Simulation summary

Within r²SCAN, interstitial He in HfPd6Sn (P4/mmm) is found to have a Δμ_tot of the cell upon incorporation of a single He atom of 0.00 Bohr magnetons.
Within r²SCAN, As2 Zn3 (P4₂/nmc, tetragonal) is found to have a magnetization M of 0.00 Bohr magnetons per atom.
a (10-11)-oriented Ca2 Fe2 Ni15 surface (R-3m, rhombohedral) was studied in r²SCAN (remark: on (10−11), with the saddle 0.56 eV below the gas), where its energy barrier for dissociating gaseous H₂O on the surface (r²SCAN) equals 0.00 eV.
alpha-P₄S₃ was studied in r2SCAN+rVV10, where its formation enthalpy equals -0.15 eV atom⁻¹. In experiments on it, the formation enthalpy is -37 kcal/mol (298 K).
Within r²SCAN, the (10-1) surface of Sr2Ho3Te6 (C2/m) is found to have a non-dissociative H₂O adsorption energy with the r2SCAN functional of -0.91 eV.
Within r²SCAN, Er1 In1 Ir1 (P-62m, hexagonal) is found to have a cell volume per atom of 20.8 Å³ per atom.
HfTi4N (C2/c) was studied in r²SCAN, where its volumetric mass density equals 6.72 g cm⁻³, its decomposition energy ΔEd (compound minus competing phases) equals 50 meV per atom, its cohesive energy equals 5.68 eV atom⁻¹ and its total DOS at the Fermi energy equals 0.60 per eV per atom.
Fe5 Mn24 (Fmm2, orthorhombic) was studied in r²SCAN, where its cell volume per atom equals 13.7 Å³ per atom.
The (111) surface of Pd (Fm-3m) was studied in PET-MAD, on structures that it relaxed and DFT didn't (remark: on (111)), where its Ea(H₂O(g) dissociative adsorption, MLIP//MLIP) equals 0.62 eV, its activation energy for H₂O* dissociation (ML potential energies and geometries) equals 1.11 eV, its transition-state energy ETS for dissociative adsorption of H₂O (ML force field for both relaxation and energies) equals 0.619 eV and its dissociative adsorption energy of H₂O with fragments on neighboring sites, relaxed and evaluated with a machine-learned potential equals 0.05 eV.
CaNdMnTiO6 (Pc) was studied in r2SCAN+U (remark: without LO-TO splitting), where its top zone-centre optical mode equals 740 1/cm.
Within r2SCAN+rVV10, Mg1 S1 (F-43m, cubic) (face: (1 1 0)) is found to have a surface energy γ of the (110) face with its energetically favored termination of 0.773 J m-2.
Within r²SCAN, a (111)-oriented In1 Ni2 Zr2 surface (P4/mbm, tetragonal) (no spin) is found to have an E_vac − EF of 3.89 eV.
a (103)-oriented P2 Rh2 Sr1 surface (I4/mmm, tetragonal) was studied in r²SCAN, where its E_vac − EF equals 3.92 eV.
Within r²SCAN, a (010)-oriented Cs1 Ga1 S3 surface (P2₁/c, monoclinic) is found to have a surface energy of 0.12 J m-2.
Cs2K2Cd3O5 (P-1) was studied in r²SCAN, where its cell volume per atom equals 20.3 Å³ per atom.
Within r²SCAN, B2 Ca1 Rh2 (I4/mmm, tetragonal) is found to have a volumetric mass density of 6.07 g cm⁻³, a cohesive energy of 5.70 eV atom⁻¹ and a total DOS at the Fermi energy of 0.087 per eV per atom.
The (103) surface of BaAg4 (C2/m) was studied in r²SCAN, where its E_vac − EF equals 3.41 eV.
Within r2SCAN+rVV10, Na1 O6 Si2 Tb1 (P-1, triclinic) is found to have a cell volume per atom of 13.9 Å³ per atom.
Within HSE, Ag1 Ga5 S8 (P-42m, tetragonal) is found to have a cell volume per atom of 22.2 Å³ per atom.
Within r2SCAN+rVV10, As2 S1 Te2 (R-3m, rhombohedral) is found to have a cell volume per atom of 25.7 Å³ per atom.
Within r2SCANh, Mg1 N2 Sn1 (Pna2₁, orthorhombic) is found to have a computed VBM–CBM gap of 2.26 eV. Experiment gives Mg1 N2 Sn1 (alloy, Fm-3m) a band gap of 2.3 eV.
Li1 O8 W2 Y1 (P2/c, monoclinic) was studied in r²SCAN, where its cell volume per atom equals 12.2 Å³ per atom.
Within HSE, Be2PH (R-3m) is found to have a cell volume per atom of 12.0 Å³ per atom.
Within r²SCAN, Rh2Al (Pnma) is found to have an incompressibility of 226 GPa.
a (11-1)-oriented Te8 Ti5 surface (C2/m, monoclinic) was studied in r²SCAN, where its E_vac − EF equals 4.56 eV.
B6 V5 (Cmmm, orthorhombic) was studied in r²SCAN, where its cell volume per atom equals 8.6 Å³ per atom.
Within HSE, ordered As₂Se₁.₅S₁.₅ (Pmc2₁, orthorhombic) is found to have a computed VBM–CBM gap of 1.24 eV. Experimentally, As2Se1.5S1.5 (amorphous) has an optical gap of 2.0 eV.
Ge1 Ni2 Zr1 (P6₃/mmc, hexagonal) was studied in r²SCAN, where its shear modulus G equals 85 GPa and its Young's modulus of elasticity equals 220 GPa.
Within r²SCAN, Mo1 N6 Ti5 (C2/m, monoclinic) (anion: N) is found to have a ΔE_rxn for hydrolytic decomposition yielding NH₃ of -0.99 eV per H₂O.
Cd1 Li2 Sn1 Te4 (I-4, tetragonal) was studied in HSE06+D3, where its computed minimum direct energy gap equals 2.05 eV, its computed band gap in the presence of spin-orbit coupling equals 1.56 eV, its volumetric mass density equals 5.10 g cm⁻³ and its decomposition energy ΔEd (compound minus competing phases) equals 28 meV per atom.
O4 Rb2 W1 (C2/m, monoclinic) was studied in r²SCAN, where its cell volume per atom equals 20.4 Å³ per atom. Measurements on it find a volume of 20.38 Å³/atom (diffraction).
Fe2Rh2Al (R-3m) was studied in r²SCAN, where its maximum local moment m_max equals 3.12 Bohr magnetons, its magnetisation μ0M equals 1.29 T, its absolute value of the spin polarization at EF equals 29 % and its ferromagnetic stabilization energy relative to the lowest competing magnetic order equals 139 meV per magnetic atom.